Task: estimate the r2SCANh result for triclinic Ga₈Cd₇HgP₈S₈ (P1).
Answer: volume 22.4 Å³/atom

Q: What does r2SCAN+rVV10 give for a (110) slab of tetragonal ordered GaSb₀.₅P₀.₅ (I-42d)?
A: The ionization energy is 5.10 eV.

Task: estimate the r2SCAN meta-GGA result for orthorhombic Pt₄La₄SrH (P2₁2₁2₁) (no spin).
Answer: volume 24.3 Å³/atom

Q: What does r2SCAN meta-GGA give for cubic Pd₇Li (Fm-3m)?
A: The volume is 14.6 Å³/atom.

Q: What does r2SCAN meta-GGA give for the (0001) surface of Sc3RhO6 (R-3)?
A: The adsorption energy of CO on a metal or metalloid ion is -2.32 eV.

Measurements on Mo6Co7 (R-3m) find a volume of 12.90 Å³/atom (diffraction).
Q: What does DFT (PBEsol) give for Mo6Co7 (R-3m)?
A: The volume is 12.3 Å³/atom.

Q: What does r2SCAN meta-GGA give for Pt7Ge (Fm-3m)?
A: The shear modulus is 46 GPa and the Young's modulus is 130 GPa.

Task: estimate the HSE06 hybrid DFT result for Gd3YO6 (R-3).
Answer: volume 15.6 Å³/atom

Q: What does r2SCAN meta-GGA give for cubic Pt₂TiMg (Fm-3m)?
A: The bulk modulus is 171 GPa.

Task: estimate the r2SCAN meta-GGA result for cubic AlLa₃ (Pm-3m).
Answer: energy of formation -0.22 eV/atom

Task: estimate the r2SCAN+rVV10 result for MgZn3Ga2 (Immm).
Answer: elongation of the equilibrium shape 1.03, flatness of the equilibrium shape 1.004, share of the equilibrium shape on its main form of face 48 %, mean surface energy of the equilibrium shape 0.89 J/m², formation energy of a 5 nm particle 0.074 eV per atom and sphericity of the equilibrium shape 0.94

Task: estimate the r2SCAN meta-GGA result for SrCd3O4 (Cmmm).
Answer: volume 13.9 Å³/atom

Task: estimate the r2SCAN meta-GGA result for monoclinic Ir₄La₈Sr (C2/m).
Answer: net moment 0.00 μB/atom

Q: What does r2SCAN meta-GGA give for tetragonal ordered Hg₀.₅Zn₀.₅S (I-42d)?
A: The bulk modulus is 68 GPa.

Q: What does r2SCAN+rVV10 give for hexagonal Pb₃Y₅ (P6₃/mcm) (remark: the magnetic order is undecided)?
A: The largest atomic moment is 0.04 μB, the magnetisation is 0.02 T, the size of the spin polarisation at Fermi level is 0.00 % and the lead of parallel spins over the best other order is 0.0 meV per magnetic atom.

Q: What does the study of doping limits (r2SCAN, against HSE06's band edges) give for trigonal Er₂O₂Se (erbium oxyselenide) (P-3m1)?
A: The n-type doping limit below the conduction-band bottom is -0.57 eV and the p-type doping limit above the valence-band top is -0.56 eV.

Task: estimate the r2SCAN+D4 result for TiSe5 (Cmcm).
Answer: shear modulus 15 GPa and Young's modulus 39 GPa

Q: What does r2SCAN meta-GGA give for Y16InRu15O48 (P-1)?
A: The volume is 11.5 Å³/atom.

Q: What does r2SCAN+rVV10 give for a (110) slab of tetragonal HgCuTe₂ (I-42d)?
A: The work function is 5.36 eV.

Experiment gives Ni4Mo (I4/m) a volume of 11.66 Å³/atom (diffraction).
Q: What does r2SCAN meta-GGA give for D1a Ni₄Mo?
A: The volume is 11.3 Å³/atom.

Task: estimate the r2SCAN meta-GGA result for a dilute Ta impurity in hexagonal Ru₃Mo (P-6m2).
Answer: heat of solution of Ta -1.00 eV, heat of solution of Ta at saturation 0.00 eV and change of volume by one atom of Ta 4.0 Å³

Q: What does r2SCAN meta-GGA give for orthorhombic InCu₂Sc₆ (Immm)?
A: The mean energy of a set of vacancies is 1.04 eV.

Q: What does r2SCAN+rVV10 give for tetragonal AgSrSF (P4/nmm)?
A: The bulk modulus is 69 GPa.

Q: What does a hydrogen-like model (on r2SCAN+rVV10's band mass) give for chlorine at an interstitial site (Clᵢ) in orthorhombic In₄Te₃ (tetraindium tritelluride) (Pnnm) (remark: a hydrogen-like estimate)?
A: The defect's donor level, below the conduction-band bottom is 0.00 eV and the defect's deepest level, from the nearer band edge is 0.00 eV.